Boltzmann equation in r²SCAN gives hexagonal AuRhO<sub>2</sub> (No. 194) (temperature: 300) an isotropic average of the lattice thermal conductivity at room temperature at the r2SCAN level of 74.0 W/(m·K).

r²SCAN+rVV10 predicts that tetragonal CaSnTe<sub>2</sub> (No. 129) (remark: without LO-TO splitting) has a highest phonon wavenumber at q = 0 (without LO–TO splitting) of 169 cm⁻¹.

r²SCAN+rVV10, harmonic gives orthorhombic H<sub>2</sub>O (No. 29) a lowest zone-centre optical mode frequency calculated with r2SCAN (negative if imaginary) of 123 cm⁻¹, a r2SCAN maximum zone-center phonon frequency without the nonanalytic correction of 3534 cm⁻¹, a lowest phonon frequency at cell-doubling wave vectors from r2SCAN (negative values denote imaginary modes) of 85 cm⁻¹, a largest-magnitude imaginary frequency in the r2SCAN phonon spectrum (shown as negative, 0 if none) of 0 cm⁻¹, a maximum phonon frequency (r2SCAN) of 3568 cm⁻¹ and a ⟨ω<sub>ph</sub>⟩ (r2SCAN) of 1276 cm⁻¹. Measurements on H2O (I41/amd) find a highest zone-centre phonon of 3477 cm⁻¹ (powder, 100 K, Raman scattering).

r2SCAN predicts that rhombohedral LiHCl<sub>2</sub> (No. 166) has a net spin moment of 0.00 μB per atom.

r²SCAN+rVV10 gives rhombohedral NaGe<sub>2</sub>H<sub>2</sub>(OH) (No. 166) an electron DOS mass of 0.25 m0, an effective electron mass m<sub>n</sub>* in the direction of lowest mass of 0.07 m0, a m*<sub>e</sub> along the heaviest axis of 17.59 m0, a CB to CB+1 separation ΔE at the CBM k-point of 0.16 eV, a hole DOS mass of 1.49 m0 and a minimum eigenvalue of the hole effective-mass tensor of 0.29 m0.

r2SCAN predicts that monoclinic LiAs (No. 14) (remark: without LO-TO splitting) has a highest phonon wavenumber at q = 0 (without LO–TO splitting) of 364 cm⁻¹.

r2SCAN predicts that cubic W<sub>3</sub>Re (No. 223) has a density of 19.45 g/cm³, an E<sub>hull</sub> (compound itself excluded from the hull) of 36 meV per atom, a cohesive energy per atom of 7.83 eV atom⁻¹ and a DOS at the Fermi level of 0.81 per eV per atom.

r2SCAN predicts that tetragonal Zr<sub>5</sub>Si<sub>3</sub> (No. 140) has a heat of formation of -0.84 eV atom⁻¹. As measured, Zr5Si3 (hexagonal, P63/mcm) has a formation enthalpy of -614.2 kJ/mol.

the Bethe-Salpeter equation (on r²SCAN's bands) gives Cs3NbS4 (I-43m) a total oscillator strength f<sub>tot</sub> of the first bright exciton of 0.87 per nm³, a singlet–triplet exchange splitting of the lowest exciton of 279.0 meV, a lowest bright exciton oscillator strength for optimally polarised light of 0.9 per nm³, a BSE binding energy of the lowest singlet exciton of 1.329 eV, a first bright exciton energy above S<sub>1</sub> of 217 meV and a splitting between the lowest singlet and the first non-dark singlet of 217 meV.

r2SCAN predicts that Li17Sr6Si7 (Fm-3m) has a heat of formation of -0.29 eV atom⁻¹.

r2SCAN gives tetragonal K<sub>2</sub>(N<sub>3</sub>)I (No. 127) a density of 2.88 g/cm³, an E<sub>hull</sub> (compound itself excluded from the hull) of 8 meV per atom and a cohesive energy per atom of 3.58 eV atom⁻¹.

HSE06 gives tetragonal PbTiO<sub>3</sub> (No. 99) a volume of 13.6 A^3/atom. Experiment gives PbTiO3 (P4mm) a volume of 12.66 Å³/atom (90 K, diffraction).

r2SCAN predicts that orthorhombic La<sub>4</sub>As<sub>3</sub>Te (No. 65) has a volume of 30.8 A^3/atom.

r²SCAN+rVV10 gives orthorhombic InSiHS (No. 31) a volume of 21.7 A^3/atom.

PBEsol, with HSE06's band energies predicts that cubic BN (carriers: holes) has a hole mobility μ<sub>h</sub> along the most favorable axis, calculated with full matrix elements of 390 cm2/V·s, a p-type weighted mobility μ<sub>p</sub>(m<sub>d</sub>*/m<sub>0</sub>)^(3/2) of 930 cm2/V·s, a momentum scattering time of holes of 170 fs, a magnitude of the Seebeck coefficient at a hole concentration of 10¹⁸ cm⁻³ in that model of 560 uV/K, an acoustic-phonon contribution to the hole resistivity, to the nearest 5% of 75 % and a HSE06 valence-band density-of-states mass of 1.79 m0.

DD-r²SCANH with spin-orbit coupling predicts that KGa5Sn8O16 (I-4) has a minimum direct energy gap less the fundamental gap with the dielectric-dependent hybrid DD-r²SCANH of 0.08 eV.